How well do first-principles methods describe NaInSi2O6 pyroxene?

Density: calculated: HSE06 4.11 g/cm³; r²SCAN+rVV10 4.18 g/cm³; r²SCAN 4.13 g/cm³; PBE 3.97 g/cm³; PBEsol 4.091 g/cm³ | experiment: 4.13 g/cm³ (pyroxene, calculated from X-ray cell)
Volume: calculated: PBEsol 11.71 Å³/atom; SevenNet-0+D3(BJ) (machine-learned potential) 11.8 Å³/atom; r²SCAN+rVV10 11.51 Å³/atom; the RPA on the volume (on PBEsol's orbitals) 11.64 Å³/atom; r²SCAN 11.65 Å³/atom; HSE06 11.72 Å³/atom; PBE 12.11 Å³/atom; MACE-MPA-0 (machine-learned potential) 12.13 Å³/atom | experiment: 11.59 Å³/atom (diffraction)
Bulk modulus: calculated: r²SCAN+rVV10 112 GPa; r²SCAN 110 GPa | experiment: 109 GPa (single crystal, single-crystal X-ray diffraction in a diamond anvil cell to 7.83 GPa)